Task: estimate the r2SCAN result for Ag2 Cu1 Pt3 (P-3m1).
Answer: cell volume per atom 15 Å3/atom

Q: What does MS-B86bl give for C3 Mo1 Si2 (I-4m2)?
A: The cell volume per atom is 11 Å3/atom.

Task: estimate the MACE-MPA-0 (machine-learned potential) result for Hf1 Ir1 Ni1 Pt1 (Pmmm).
Answer: cell volume per atom 15 Å3/atom

Task: estimate the PET-OMat-S (machine-learned potential) result for MnHfF6 (P-1).
Answer: cell volume per atom 18 Å3/atom

Task: estimate the TM result for Mo1 O6 Y2 (I-42m).
Answer: cell volume per atom 14 Å3/atom
Measurements on Mo1 O6 Y2 (C2/c) find a volume of 12.70 Å³/atom (diffraction).

Q: What does r2SCAN give for Rh2 Sn1 Ti1 (Fmmm)?
A: The cell volume per atom is 16 Å3/atom.

Q: What does r2SCAN+D4 give for Ag1 C1 N1 O1 (Cmcm)?
A: The cell volume per atom is 15 Å3/atom.

Q: What does PBEsol give for LiMgTeI (P3m1)?
A: The cell volume per atom is 30 Å3/atom.

Task: estimate the HSE06 result for Cd1 Sb2 Sr2 (Cmc21) (uniaxially strained by -0.5% along [001]).
Answer: cell volume per atom 34 Å3/atom

Task: estimate the HSE06 result for Mg1 Pt2 Sc1 Sr1 (F222).
Answer: cell volume per atom 23 Å3/atom

Task: estimate the revTPSS result for Mg1 O1 Sc3 (Pm-3m).
Answer: cell volume per atom 18 Å3/atom

Task: estimate the r2SCAN result for ordered GeS0.5Te0.5 (Cm) ((001) plane strained biaxially by -1%) (remark: doubtful: it relaxed to a cell whose proportions differ from the given one's by over 8%).
Answer: cell volume per atom 25 Å3/atom

Q: What does vdW-DF2 give for KSnBrI2 (P21/m)?
A: The cell volume per atom is 43 Å3/atom.

Task: estimate the MACE-MPA-0 (machine-learned potential) result for Mn2 O6 Zr1 (P-31m) (at a pressure of 10 GPa) (remark: not the ground state).
Answer: cell volume per atom 10 Å3/atom

Q: What does r2SCAN give for Al1 Cu2 Sc1 Se4 (I-42m) ((001) plane strained biaxially by +1%)?
A: The cell volume per atom is 23 Å3/atom.

Task: estimate the PBEsol result for C1 Hf2 S1 (R-3m).
Answer: cell volume per atom 15 Å3/atom